Within SevenNet-l3i5 (machine-learned potential), Ru2WVO8 (space group Cmmm) is found to have an incompressibility of 225 GPa.
Within DFT-PBE, BiInN2 (space group No. 123) is found to have an incompressibility of 132 GPa.
In the lab, SrZrO3 (Pnma) shows a bulk modulus of 157 GPa (powder, quoted from McKnight et al. and Knight and Bull). cubic SrZrO3 (space group No. 221) was studied in DFT-PBEsol, where its incompressibility equals 165 GPa.
Within PET-OMAD-S (machine-learned potential), HfZrN2 (space group P3m1) is found to have an incompressibility of 235 GPa.
Hf2ZrTiN4 (space group No. 10) was studied in MACE-MPA-0 (machine-learned potential), where its incompressibility equals 264 GPa.
Within MACE-MPA-0 (machine-learned potential), GaAl2B3As6 (space group No. 156) is found to have an incompressibility of 75 GPa.
CsCl-type ScAg was studied in DFT-r2SCAN, where its incompressibility equals 89 GPa.
LaOBiTe2 (space group No. 129) was studied in r2SCAN+rVV10, where its incompressibility equals 54 GPa.
Co6HfSiGe5 (space group No. 183) was studied in PET-OMat-S (machine-learned potential), where its incompressibility equals 177 GPa.
ScInGaN3 (space group Imm2) was studied in DFT-PBEsol, where its incompressibility equals 153 GPa.
Ru2IrNiSi8 (space group No. 10) was studied in PET-OMat-S (machine-learned potential), where its incompressibility equals 162 GPa.
In experiments on ZrN (Fm-3m), the bulk modulus is 248 GPa. Within DFT (LDA), rock-salt ZrN (space group Fm-3m) is found to have an incompressibility of 286 GPa.
Measurements on HfN (Fm-3m) find a bulk modulus of 260 GPa. Within DFT-PBE, rock-salt HfN (space group Fm-3m) is found to have an incompressibility of 269 GPa.
Within SevenNet-l3i5 (machine-learned potential), GaAlS3 (space group R-3) is found to have an incompressibility of 90 GPa.
Within DFT-PBE, CsLiCrO4 (space group No. 216) is found to have an incompressibility of 34 GPa.
SiGe (space group No. 164) was studied in Tersoff (force field), where its incompressibility equals 86 GPa.